First-principles data

olivine-type LiScSiO4 by DFT (r2SCAN) => cell volume per atom 11 Å³ per atom [experimental value: volume 10.70 Å³/atom (diffraction)]
tetragonal CuMnF4 (space group I4/mcm) by hybrid DFT (HSE06) => cell volume per atom 11 Å³ per atom
monoclinic Hg7O6F2 (space group C2) by r²SCAN+D4 => cell volume per atom 16 Å³ per atom
rhombohedral PtAuSn5Bi2 (space group R3m) by DFT (r2SCAN) => cell volume per atom 27 Å³ per atom
hexagonal CsGdPt4Ga2 (space group P-6m2) by DFT (r2SCAN) => cell volume per atom 23 Å³ per atom
monoclinic Cs2SiSe4 (space group C2/m) by DFT-PBE => cell volume per atom 38 Å³ per atom [experimental value: volume 35.12 Å³/atom (298 K, diffraction)]
WFe2Co3Al4 (space group R-3m) by DFT (r2SCAN) => cell volume per atom 12 Å³ per atom
monoclinic Lu2PaS4 (space group P2/m) by DFT (r2SCAN) => cell volume per atom 23 Å³ per atom
V2MoO8 (space group C2), no spin by DFT (r2SCAN) => cell volume per atom 13 Å³ per atom [experimental value: V2MoO8 (Cmm2): volume 13.18 Å³/atom (diffraction)]
triclinic Tl2GeS3 (space group P-1) by DFT (r2SCAN) => cell volume per atom 28 Å³ per atom
gamma-trititanium pentoxide by r²SCAN+U => cell volume per atom 11 Å³ per atom [experimental value: volume 10.68 Å³/atom (300 K, diffraction)]
hexagonal Ba4Al5Si3 (space group P-6m2) by DFT (r2SCAN) => cell volume per atom 29 Å³ per atom
orthorhombic cobalt monosilicide (space group Pnma) by DFT (r2SCAN) => cell volume per atom 11 Å³ per atom
TiV2Ge3Sb3 (space group P4/nmm) by DFT (r2SCAN) => cell volume per atom 18 Å³ per atom
orthorhombic CsRbO (space group Pnma) by r²SCAN+rVV10 => cell volume per atom 30 Å³ per atom
fergusonite lanthanum niobate (space group C2/c) by DFT (r2SCAN) => cell volume per atom 14 Å³ per atom [experimental value: volume 13.95 Å³/atom (diffraction)]
rhombohedral Ba2BiScO6 (space group R-3) by DFT-PBE => cell volume per atom 15 Å³ per atom
orthorhombic K5V10O4F17 (space group Cmmm) by r²SCAN+U => cell volume per atom 13 Å³ per atom
orthorhombic CsAgCl2 (space group Cmcm) by DFT-PBE => cell volume per atom 32 Å³ per atom [experimental value: volume 29.84 Å³/atom (diffraction)]
Pt2CdZn (space group P4/mmm) by DFT (r2SCAN) => cell volume per atom 16 Å³ per atom [experimental value: volume 15.22 Å³/atom (diffraction)]
orthorhombic PrFeO3 by hybrid DFT (HSE06) => cell volume per atom 12 Å³ per atom [experimental value: volume 11.90 Å³/atom (diffraction)]
cubic Ba2HoAuO6 (space group Fm-3m) by DFT-PBE => cell volume per atom 15 Å³ per atom
cubic zinc chloride (space group Pa-3) by DFT (r2SCAN) => cell volume per atom 19 Å³ per atom [experimental value: ZnCl2 (P21/c): volume 25.33 Å³/atom (diffraction)]
brandtite (Ca2Mn(AsO4)2·2H2O) by r²SCAN+U+rVV10 => cell volume per atom 11 Å³ per atom